Simulation summary

tetragonal H5Li4Ru (I4/m) | r2SCAN meta-GGA | net spin moment 0.00 μB per atom
tetragonal Ag2AlBS4 (I-4) | DFT (PBEsol) | volume 18.1 Å³ per atom
tetragonal tetrathallium mercury hexaiodide (Tl4HgI6) (P4/mnc) | an optimally tuned hybrid with spin-orbit coupling | calculated band gap E_g 2.21 eV
rhombohedral CdGe2O6Zn (R-3) | DD-r²SCANH with spin-orbit coupling | E_g^dir − E_g (DD-r2SCANH) 0.17 eV
rhombohedral HfLi2O6W (R3) | r2SCAN meta-GGA | D_calc 7.38 g/cm³ | E_hull (compound itself excluded from the hull) 41 meV atom⁻¹ | E_coh 6.25 eV per atom
cubic MoOsScTc (F-43m) | r2SCAN meta-GGA | ΔE_f -0.27 eV per atom
monoclinic AsBr3Zn3 (Pm) | r²SCAN+rVV10 | net spin moment 0.00 μB per atom
orthorhombic CdHNaO2 (Cmcm) | r²SCAN+rVV10 | D_calc 5.01 g/cm³ | E_hull (compound itself excluded from the hull) 57 meV atom⁻¹ | E_coh 3.45 eV per atom
monoclinic GePbS3 (P2_1/c) | r2SCAN meta-GGA | D_calc 4.59 g/cm³ | E_hull (compound itself excluded from the hull) 15 meV atom⁻¹ | E_coh 3.64 eV per atom; vs expt.: density 5.05 g/cm³ (monoclinic)
orthorhombic AlLiZn (Imma), wavelength: 200, thickness: 10 | r²SCAN, from the optical spectrum | plasma frequency of the conduction electrons 5.26 eV
trigonal CsO4STl (P-3m1) | r²SCAN, of the electrons alone, at long wavelengths | birefringence 0.001 | refractive index 1.741
Rb2KPtH3 (P4/mmm) | DD-r²SCANH with spin-orbit coupling | E_g^dir − E_g (DD-r2SCANH) 0.04 eV
SrAu2GeS4 (I222) | r²SCAN+rVV10 | volume 23.6 Å³ per atom
trigonal LiRhSe2 (P-3m1) | r2SCAN meta-GGA | net spin moment 0.00 μB per atom
rhombohedral AuSbSi (R3m) | r2SCAN meta-GGA | calculated Kane parameter E_p for the transition across the lowest direct bandgap 9.50 eV | calculated energy of the absorption threshold above the fundamental gap 1.19 eV
orthorhombic CuGaI4 (Pban) | vdW-DF-cx | net spin moment 0.00 μB per atom
hexagonal AuCsSe (P6_3/mmc) | r²SCAN+rVV10 | D_calc 7.26 g/cm³ | E_hull (compound itself excluded from the hull) 86 meV atom⁻¹ | E_coh 3.20 eV per atom | DOS(E_F) 0.03 per eV per atom
orthorhombic BiCl2CsF2 (Cmcm) | r²SCAN+rVV10 | net spin moment 0.00 μB per atom
orthorhombic LaNi (Cmcm) | r2SCAN meta-GGA | volume 22.7 Å³ per atom
tetragonal CaCu2Sb4Sr (P4mm) | r²SCAN+rVV10, for the best-conducting or the mean polarisation | energy ħω_pl of the lowest plasma resonance (highest-conductivity or mean polarisation) 2.51 eV
tetragonal Ca3F16Li8Mg (P4/nmm) | Slack's formula on r²SCAN's elastic constants | lattice thermal conductivity at room temperature from the Slack model 2.5 W/mK
orthorhombic BaO6PbSi2 (Cmcm) | r2SCAN meta-GGA | volume 15.7 Å³ per atom; vs expt.: volume 15.51 Å³/atom (296 K, diffraction)
NaLiAu (Pnma) | DFT (PBE) | D_calc 5.91 g/cm³ | E_hull (compound itself excluded from the hull) 27 meV atom⁻¹ | E_coh 2.26 eV per atom | DOS(E_F) 0.28 per eV per atom
hexagonal CuPa2Si3 (P-6m2) | r2SCAN meta-GGA | net spin moment 0.00 μB per atom